DFT results

Task: estimate the r²SCAN result for SiSn (R-3m) (remark: without LO-TO splitting).
Answer: maximum zone-center phonon frequency (no LO-TO splitting) 379 cm-1

Q: What does r²SCAN give for Al2AsSb (I-42d) (remark: without LO-TO splitting)?
A: The maximum zone-center phonon frequency (no LO-TO splitting) is 367 cm-1.

Q: What does GGA-PBEsol give for Hg2Zn3S2Te3 (R3m) (remark: without LO-TO splitting)?
A: The maximum zone-center phonon frequency (no LO-TO splitting) is 310 cm-1.

Task: estimate the r²SCAN result for LaZrAu2Ge2 (P-3m1) (remark: without LO-TO splitting).
Answer: maximum zone-center phonon frequency (no LO-TO splitting) 203 cm-1

Q: What does HSEsol give for SnBi3 (Pmm2) (remark: without LO-TO splitting)?
A: The maximum zone-center phonon frequency (no LO-TO splitting) is 104 cm-1.

Q: What does PET-OMat-S (machine-learned potential) give for CaLaPd2As2 (P-3m1) (ε_[11-20] = +2.4%, uniaxial) (remark: without LO-TO splitting)?
A: The maximum zone-center phonon frequency (no LO-TO splitting) is 204 cm-1.

Q: What does r²SCAN give for TiPTe (Immm) (at the lattice parameters of TiPSe) (remark: without LO-TO splitting)?
A: The maximum zone-center phonon frequency (no LO-TO splitting) is 419 cm-1.

Q: What does r²SCAN give for Nb5Hf (C2/m) (ε_[100] = -0.5%, uniaxial) (remark: without LO-TO splitting)?
A: The maximum zone-center phonon frequency (no LO-TO splitting) is 193 cm-1.

Task: estimate the PET-OMat-S (machine-learned potential) result for Ta2AuAl (P4/mmm) (remark: without LO-TO splitting).
Answer: maximum zone-center phonon frequency (no LO-TO splitting) 329 cm-1

Task: estimate the GGA-PBEsol result for CaPd2Zn2 (I4/mmm) (remark: without LO-TO splitting).
Answer: maximum zone-center phonon frequency (no LO-TO splitting) 199 cm-1

Q: What does r²SCAN+D3(BJ)-ATM give for CaMg2CdO4 (Cmmm) (-3% isotropic strain within the (001) plane) (remark: without LO-TO splitting)?
A: The maximum zone-center phonon frequency (no LO-TO splitting) is 628 cm-1.

Q: What does SevenNet-0 (machine-learned potential) give for HfScCoNi (Amm2) (remark: without LO-TO splitting)?
A: The maximum zone-center phonon frequency (no LO-TO splitting) is 215 cm-1.

Task: estimate the SevenNet-l3i5 (machine-learned potential) result for anti-CdI2-type Ti2O (P-3m1) (under uniaxial strain of +2% in the [1-100] direction, other dimensions fixed) (remark: without LO-TO splitting).
Answer: maximum zone-center phonon frequency (no LO-TO splitting) 377 cm-1

Q: What does MACE-MPA-0 (machine-learned potential) give for Cs2AgAuTe2 (P-6m2) (remark: without LO-TO splitting)?
A: The maximum zone-center phonon frequency (no LO-TO splitting) is 140 cm-1.

Q: What does r²SCAN give for Li3SbS4 (P-43m) (remark: without LO-TO splitting)?
A: The maximum zone-center phonon frequency (no LO-TO splitting) is 395 cm-1.

Q: What does r²SCAN give for NaBiHf2O6 (Imm2) (under uniaxial strain of +2% in the [001] direction, other dimensions fixed) (remark: without LO-TO splitting)?
A: The maximum zone-center phonon frequency (no LO-TO splitting) is 788 cm-1.

Q: What does MACE-MPA-0 (machine-learned potential) give for SrLuZn2Si2 (P-3m1) (remark: without LO-TO splitting)?
A: The maximum zone-center phonon frequency (no LO-TO splitting) is 298 cm-1.

Task: estimate the PET-OMat-S (machine-learned potential) result for FeIr7 (Fm-3m) (remark: not the ground state; without LO-TO splitting).
Answer: maximum zone-center phonon frequency (no LO-TO splitting) 202 cm-1

Task: estimate the SevenNet-0+D3(BJ) (machine-learned potential) result for InS (R-3m) (+3% shear, axes [11-20] and [0001]) (remark: without LO-TO splitting).
Answer: maximum zone-center phonon frequency (no LO-TO splitting) 307 cm-1
Experimentally, unstrained InS (Pnnm) has a highest zone-centre phonon of 317.6 cm⁻¹ (single crystal, 300 K, Raman scattering).

Q: What does PET-OMat-S (machine-learned potential) give for Sc2Ni2Sn (Cmmm) (remark: without LO-TO splitting)?
A: The maximum zone-center phonon frequency (no LO-TO splitting) is 233 cm-1.

Task: estimate the GGA-PBEsol result for WAl3 (Pm-3m) (remark: without LO-TO splitting).
Answer: maximum zone-center phonon frequency (no LO-TO splitting) 351 cm-1

Task: estimate the LDA result for CdB2GeO6 (R-3) (remark: without LO-TO splitting).
Answer: maximum zone-center phonon frequency (no LO-TO splitting) 1256 cm-1

Task: estimate the SevenNet-l3i5 (machine-learned potential) result for WTaMoRu (P4mm) (remark: without LO-TO splitting).
Answer: maximum zone-center phonon frequency (no LO-TO splitting) 190 cm-1

Q: What does GGA-PBEsol give for LuCuO2 (P63/mmc) (remark: without LO-TO splitting)?
A: The maximum zone-center phonon frequency (no LO-TO splitting) is 738 cm-1.